DFT results

Compound & Space group & Functional & Remark & Hole mass (harmonic mean over directions) [m_e] & Largest spin moment on one atom [μB] & measured \\
\hline
Mn₃WO₆ & No. 148 & TASK & not the ground state & 2.420 & 4.593 & Mn3WO6 (Ni3TeO6-type, R3): ordered moment 4.4 μB (for Mn, 5 K, neutron powder diffraction) \\